First-principles data

With DFT-PBEsol, we obtain for ordered Mg0.5Zn0.5Sn2O5 in #38 (-1% (001) biaxial strain) (remark: doubtful) a harmonic mean of the directional hole effective masses of 1.524 m_e.

Calculations on ordered W0.75Mo0.25O3 in #8 with CHGNet 0.3.0 (machine-learned potential) yield a lowest zone-center optical phonon frequency (negative if imaginary) of 47.40 cm⁻¹.

Calculations on Fe1 Ni3 in #59 (sheared by +1.5% between the [100] and [001] axes) with MACE-MPA-0 (machine-learned potential) yield an E_strained − E_unstrained of 0.593 meV atom⁻¹ and a shear stress of 1.134 GPa.

Calculations on ordered Hf0.25Zr0.25Ti0.5O2 in #6 (under uniaxial strain of +2% in the [001] direction) with DFT-PBE yield a computed min. direct gap of 3.457 eV.

With DFT-PBE, we obtain for C2 Fe3 Ru3 Sc2 in #115 a net spin moment of 0.23 μ_B/atom.

Calculations on KSn3P3 in Pnma (-2.4% uniaxial strain along [010]) with DFT-PBE yield a unit-cell parameter a of 10.54 Å, a lattice parameter b of 3.910 Å, a c lattice constant of 19.94 Å, a crystallographic density D_x of 3.948 g/cc, a mean nearest-neighbour distance of 2.673 Å and a shortest K nearest-neighbour distance of 3.317 Å.

With DFT-PBE, we obtain for Cu1 Fe6 Ni1 in #123 a ΔH_f of 0.08 eV per atom.

Calculations on half-Heusler LiMgP (+1% [110] uniaxial strain, lateral dimensions fixed) with DFT (LDA) yield a computed min. direct gap of 2.456 eV.

With PW91, we obtain for Fe in #225 (remark: doubtful) a volume of 10.3 Å³/atom. When it is measured, the volume is 11.58 Å³/atom (diffraction).

With DFT (LDA), we obtain for a nanosheet of Mo1 Se2 (biaxially strained in plane by +2%) an E_strained − E_unstrained of 10.77 meV atom⁻¹ and an avg. in-plane σ_2D (tension > 0) of 2.784 N/m.

Calculations on Cu1 In1 P2 Se6 in #163 (biaxially strained by +1.5% in the (0001) plane, cell otherwise fixed) with SevenNet-0+D3(BJ) (machine-learned potential) yield an E_strained − E_unstrained of 2.613 meV atom⁻¹ and a mean in-plane normal stress in the tension-positive convention of 1.197 GPa.

Calculations on SiO2 in C2/c (+1.6% biaxial strain in the (010) plane, other dimensions held) with DFT-HSE06 yield a computed min. direct gap of 7.230 eV. Measurements on unstrained SiO2 (P42/mnm) find an optical gap of 8.75 eV (single crystal, 290 K, optical absorption threshold).

Calculations on As1 Au2 Bi1 O8 in #5 (under uniaxial strain of +3% in the [100] direction) with DFT-PBE yield a unit-cell parameter a of 8.720 Å, a lattice parameter b of 7.064 Å, a c lattice constant of 6.723 Å, a crystallographic density D_x of 6.481 g/cc, a mean nearest-neighbour distance of 1.924 Å and a shortest As nearest-neighbour distance of 1.790 Å.

With DFT-r2SCAN, we obtain for Bi1 Ge1 Sb1 Te4 in #12 (-0.5% (010) biaxial strain) a longest Ge–neighbour distance in the first coordination sphere of 2.993 Å and a strain component in the direction normal to (010) of 0.423 %.

Calculations on O8 Pb1 Ti3 in #65 with DFT-PBEsol yield an electron effective mass of 0.45 m_e.

Calculations on Al1 Ga1 In1 Sb3 in #44 (-2% (100) biaxial strain) with DFT-PBEsol yield a computed bandgap of 0.18 eV.

With MACE-MPA-0 (machine-learned potential), we obtain for Nb1 Pt2 in #71 a lowest zone-center optical phonon frequency (negative if imaginary) of 89.45 cm⁻¹.

With MACE-MPA-0 (machine-learned potential), we obtain for Mo1 Si6 W2 in #21 a ΔH_f of -0.35 eV per atom.

Calculations on ordered Ta0.5Nb0.5Co2 in #187 (+1% (0001) biaxial strain) with PET-OMat-S (machine-learned potential) yield an E_strained − E_unstrained of 3.201 meV atom⁻¹ and a mean in-plane normal stress in the tension-positive convention of 3.947 GPa.

With DFT-PBE, we obtain for Bi2 Hf1 O6 Pb1 in #155 (at p = 6 GPa) a computed min. direct gap of 0.772 eV.

Calculations on rutile MgF2 (-2.4% (001) biaxial strain) with DFT-PBEsol yield a computed bandgap of 7.05 eV. In experiments on unstrained MgF2 (P42/mnm), the band gap is 12.0 eV.

Calculations on N3 Ta2 Zr1 in #174 with PET-OMat-S (machine-learned potential) yield a bulk modulus K of 269 GPa.

With DFT-PBEsol, we obtain for O5 Sn1 W1 in #107 a volume of 18.7 Å³/atom.

With DFT-PBE, we obtain for ordered SnGe1.5Si0.5N4 in #6 (+2% (001) biaxial strain) an E_strained − E_unstrained of 8.089 meV atom⁻¹ and a mean in-plane normal stress in the tension-positive convention of 4.786 GPa.

With DFT-PBE, we obtain for Cd1 S3 Zn2 in #44 (-0.5% (100) biaxial strain) an E_strained − E_unstrained of 0.628 meV atom⁻¹ and a mean in-plane normal stress in the tension-positive convention of -0.591 GPa.

Calculations on Bi1 In1 in #59 (-1% (001) biaxial strain) with RPBE+D3 (remark: doubtful) yield an average band velocity magnitude at E_F of 10.19 10⁵ m/s.

Calculations on Co1 Cu1 in #187 (+1.6% [11-20] uniaxial strain, lateral dimensions fixed) with DFT-PBEsol yield a mean nearest-neighbour distance of 2.467 Å, a shortest Co nearest-neighbour distance of 2.467 Å and a longest Co–neighbour distance in the first coordination sphere of 2.531 Å.

With DFT-r2SCAN, we obtain for Al2 C3 Zr5 in #166 (+0.5% (0001) biaxial strain) an average DOS within approximately ±0.2 eV of the Fermi level of 0.247 states/eV per atom.

With DFT-HSE06, we obtain for ordered Mg0.5Cd0.5Se in #156 a computed bandgap of 2.41 eV.

With WC, we obtain for a nanosheet of ordered TiS1.5Se0.5 a computed min. direct gap of 0.414 eV.

With HSE06@PBE, we obtain for Al1 O4 Sb1 in #152 (-3% (0001) biaxial strain) a computed bandgap of 4.43 eV.

With rigid-ion Morse (force field), we obtain for MgCo2O3 in Imm2 (remark: not the ground state) a bulk modulus K of 119 GPa.